Task: estimate the MS2 result for the (110) surface plane of cesium lithium chloride (CsLi₂Cl₃) (Cmcm, #63) (14.6-Å-thick slab).
Answer: valence band maximum below the vacuum level 7.19 eV

Q: What does DFT (r2SCAN) give for a neutral aluminum vacancy (site 1 of 4) in ordered Ga₀.₅Al₀.₅As (P3m1, #156) (48-atom supercell, elemental reference states)?
A: The defect formation enthalpy ΔHf is 4.34 eV.

Task: estimate the PET-OMat-S (machine-learned potential) result for gold substituting for zinc in strontium zinc antimonide (SrZn₂Sb₂) (P-3m1, #164) (on 1 of 12 sublattice sites).
Answer: ΔE_sub 0.13 eV

Q: What does DFT-PBEsol give for a 2D sheet of ordered W₀.₅Mo₀.₅Te₂?
A: The a is 3.420 Å, the b lattice parameter is 6.264 Å and the vertical distance between the top and bottom atoms is 4.144 Å.

Task: estimate the DFT (LDA) result for the (001) surface of δ′-Ti2N (I41/amd) (8.9 Å film).
Answer: surface energy γ 2.36 J m⁻²

Task: estimate the rev-vdW-DF2 result for sulfur substituting for selenium (next to 6 Bi) in GeBi₂Se₂Te₂ (R3m, #160) (on 1 of 8 sublattice sites).
Answer: a 4.225 Å, c lattice constant 40.29 Å, average of the 6 shortest interatomic distances from the doping site 3.040 Å and lattice volume change on a per-atom basis -0.639 %

Q: What does BLYP give for the (001) surface plane of tetragonal WSi₂ (15.6-Å-thick slab)?
A: The density of states within about 0.2 eV of the Fermi energy is 0.328 states/eV per atom.

Q: What does PBEsol+D3 give for ordered BaSe₀.₂₅S₀.₇₅ (Pm-3m, #221)?
A: The computed energy band gap is 1.87 eV.

Task: estimate the DFT-PBE result for Si₄GeC₃ (P-43m, #215).
Answer: ΔH_mix relative to SiC (F-43m) and SiGe (F-43m) 408.1 meV atom⁻¹

Task: estimate the DFT (r2SCAN) result for the (110) surface plane of diamond (C) (film thickness: 6.3 Å, termination: H).
Answer: valence band maximum below the vacuum level 3.32 eV

Q: What does r²SCAN+D3(BJ) give for a 2D sheet of rhombohedral WS₂ (layer number N = 1)?
A: The electron affinity (EA) is 3.96 eV.

Task: estimate the SCAN result for a 2D sheet of Bi₂Te₂Se (R-3m, #166) (layer number N = 1).
Answer: electron affinity (EA) 4.45 eV

Q: What does LDA+U give for magnesium substituting for aluminum in lutetium gallium aluminum oxide (LuGa₂AlO₆) (R3, #146) (on 1 of 4 sublattice sites)?
A: The total magnetic moment per cell is 0.998 Bohr magnetons and the largest local spin magnetic moment μ_spin is 0.068 Bohr magnetons.

Q: What does PET-OMat-S (machine-learned potential) give for NiPdSi2 (Pmn21)?
A: The min. optical phonon freq. at Γ (imag. as negative) is 101.2 cm⁻¹.

In the lab, BiInSe3 (alloy, R-3m) shows a band gap of 0.85 eV (film, optical).
Task: estimate the HSE06@PBE result for a 2D sheet of bismuth indium selenide (BiInSe₃) (C2/m, #12) (2 monolayers).
Answer: computed energy band gap 0.90 eV

Task: estimate the PBE+D3(BJ) result for ordered CaMg₀.₅Cd₀.₅F₄ (Pmm2, #25).
Answer: volume per atom 12.7 A^3/atom

Q: What does DFT (r2SCAN) give for ordered BiGa₀.₅Al₀.₅Sb₂ (I-42m, #121)?
A: The calculated density is 5.784 g/cm³, the mean nearest-neighbour distance is 2.781 Å, the a is 6.386 Å, the c lattice constant is 14.10 Å and the mean bond length at the Bi site for 4-fold coordination is 3.058 Å.

Task: estimate the SCAN result for a slab model of the (001) surface of cobalt gallium arsenide (Co₂GaAs) (thickness ≈ 9 Å, indices referred to the ordered cell, Pt substituted for the outermost Co) (remark: doubtful).
Answer: density of states within about 0.2 eV of the Fermi energy 0.614 states/eV per atom

Task: estimate the DFT-PBE result for RhCuAl₂ intermetallic (P4/mmm, #123).
Answer: density of states within about 0.4 eV of the Fermi energy 0.335 states/eV per atom, VRH shear modulus G 63.04 GPa, modulus of elasticity (Hill average) 165.8 GPa, elastic modulus C11 202.7 GPa, elastic modulus C12 120.6 GPa and elastic modulus C13 129.8 GPa

Task: estimate the PBE+D3(BJ) result for magnesium cadmium chloride (Mg₂CdCl₆) (P-31m, #162).
Answer: volume per atom 23.2 A^3/atom

Task: estimate the vdW-DF-C09 result for a 2D sheet of ordered W₀.₅Mo₀.₅O₃ (Pm, #6) (layer number N = 1) (remark: doubtful).
Answer: electron affinity (EA) 7.02 eV

Task: estimate the RPBE result for ordered Cd₀.₅Zn₀.₅Al₂O₄ (C2/m, #12) (remark: doubtful: it includes the strain energy of another functional's geometry).
Answer: enthalpy of formation -2.14 eV per atom

Task: estimate the MACE-MPA-0 (machine-learned potential) result for ordered YTa₀.₅Nb₀.₅O₄ (P2, #3).
Answer: VRH shear modulus G 61.53 GPa, modulus of elasticity (Hill average) 160.7 GPa, highest Γ-point phonon frequency of the simulation cell 766.2 cm⁻¹, Voigt-Reuss-Hill Poisson ratio ν_VRH 0.306, longitudinal wave velocity of the polycrystalline aggregate 5.904 km/s and polycrystalline transverse sound velocity 3.123 km/s

In the lab, YCl3 (C2/m) shows a = 6.92, b = 11.94, c = 6.44 Å (diffraction, on the paper's own axes) and a density of 2.61 g/cm³ (monoclinic, 298 K, X-ray density).
Task: estimate the PBE+D3(BJ) result for yttrium chloride (YCl₃) (C2/m, #12).
Answer: a 6.846 Å, b lattice parameter 11.81 Å, calculated density 2.706 g/cm³, mean nearest-neighbour distance 2.641 Å, conventional unit cell angle β 111.0 ° and mean interlayer spacing ⟨d⟩ 5.931 Å

Q: What does MACE-MPA-0 (machine-learned potential) give for the (001) surface plane of tetragonal scheelite BiVO₄ (5.8-Å-thick slab)?
A: The surface energy γ is 0.29 J m⁻².

Task: estimate the PBE+D3(BJ) result for ordered In₀.₂₅Ga₀.₇₅Te₀.₁₂₅Se₀.₈₇₅ (P3m1, #156).
Answer: enthalpy of formation -0.49 eV per atom

Task: estimate the hybrid DFT (HSE06) result for a 2D sheet of Ga₆Te₂SSe₃ (remark: doubtful).
Answer: valence band maximum below the vacuum level 5.98 eV

Q: What does DFT (r2SCAN) give for ScInAl2O6 (R3) (remark: doubtful: it includes the strain energy of another functional's geometry)?
A: The enthalpy of formation is -3.06 eV per atom.

Q: What does DFT (r2SCAN) give for Ru₂CoNi₃Al₆ intermetallic (Cmmm, #65)?
A: The density of states within about 0.4 eV of the Fermi energy is 0.388 states/eV per atom.

Q: What does DFT-PBE give for a neutral oxygen vacancy (site 1 of 4) in potassium tantalum niobium oxide (K₃Ta₂NbO₉) (P4/mmm, #123) (30-atom supercell, elemental reference states) (remark: doubtful: it includes the strain energy of another functional's geometry)?
A: The defect formation enthalpy ΔHf is 6.21 eV.

Task: estimate the PBE+D3(BJ) result for a 2D sheet of InSbSeTe₂ (R3m, #160) (2 monolayers) (remark: doubtful).
Answer: WF 5.40 eV

Task: estimate the DFT (r2SCAN) result for bismuth ruthenium oxide (BiRuO₃) (R3c, #161).
Answer: volume per atom 12.1 A^3/atom